H$_4$NF (P$\bar{4}$3m) was studied in DFT-r2SCAN, where its volume equals 6 Å³ per atom. In experiments on H4NF (P63mc), the volume is 10.17 Å³/atom (diffraction).

Within SevenNet-0 (machine-learned potential), LaLiSTe (R$\bar{3}$m) (under biaxial strain of +0.75% in the (10$\bar{1}$0) plane) is found to have a volume of 28 Å³ per atom.

Within DFT-r2SCAN, BaBi$_2$O$_6$ (P$\bar{3}$1m) is found to have a volume of 17 Å³ per atom.

Within DFT-HSE06, MoRu$_2$Ni$_2$ (I4mm) is found to have a volume of 13 Å³ per atom.

In3AlN3As (Cm) was studied in DFT-HSE06, where its volume equals 17 Å³ per atom.

Within r²SCAN+D3(BJ), InGa$_5$P$_3$Sb$_3$ (P3m1) (under biaxial strain of -2% in the (11$\bar{2}$0) plane) is found to have a volume of 24 Å³ per atom.

Within DFT (LDA), half-Heusler HfPtGe is found to have a volume of 19 Å³ per atom.

Within DFT-r2SCAN, PbSi$_3$C$_3$Sn (Pm) (under biaxial strain of -2% in the (001) plane) is found to have a volume of 16 Å³ per atom.

SrMg$_2$PAs (P3m1) was studied in DFT (LDA), where its volume equals 23 Å³ per atom.

CaMg$_3$Se$_4$ (Cm) (-2.4% strain applied along the [010] axis) was studied in DFT-PBEsol, where its volume equals 28 Å³ per atom.

InGa$_3$As$_2$Sb$_2$ (R3m) (under biaxial strain of +3% in the (11$\bar{2}$0) plane) was studied in r²SCAN0+SOC, where its volume equals 28 Å³ per atom.

Within HSEsol, Ga$_2$PBi (I$\bar{4}$2d) is found to have a volume of 25 Å³ per atom.

Within DFT-PBEsol, Ir2Ni (P-3m1) is found to have a volume of 13 Å³ per atom.

MgNbGa$_2$ (P4/mmm) was studied in MACE-MPA-0 (machine-learned potential), where its volume equals 17 Å³ per atom.

Within rSCAN, HfTaWMo (Pmmm) is found to have a volume of 17 Å³ per atom.

Within SG4, AuSn (I4/mmm) is found to have a volume of 22 Å³ per atom. In the lab, AuSn (P63/mmc) shows a volume of 22.35 Å³/atom (diffraction).

Pb$_2$Zn$_3$S$_2$Se$_3$ (R3m) was studied in SOGGA, where its volume equals 26 Å³ per atom.

Within PBEsol+D3(BJ), MgHg$_2$Te$_3$ (Imm2) is found to have a volume of 33 Å³ per atom.

Within DFT-HSE06, SrBi2HfO6 (R3) (at 3 GPa) is found to have a volume of 15 Å³ per atom.

Within GFN1-xTB (tight binding), In4P2AsSb (P3m1) is found to have a volume of 29 Å³ per atom.

Within HSE06+D3(BJ), indium oxychloride (Pmmn) is found to have a volume of 19 Å³ per atom.

Within SG4, VSe$_4$ (P4/mcc) is found to have a volume of 20 Å³ per atom.

lead hafnate (C2/m) was studied in DFT-PBEsol, where its volume equals 15 Å³ per atom. In the lab, PbHfO3 (Pbam) shows a volume of 13.97 Å³/atom (diffraction).

Within DFT (LDA), IrPSe (P2$_1$3) is found to have a volume of 16 Å³ per atom.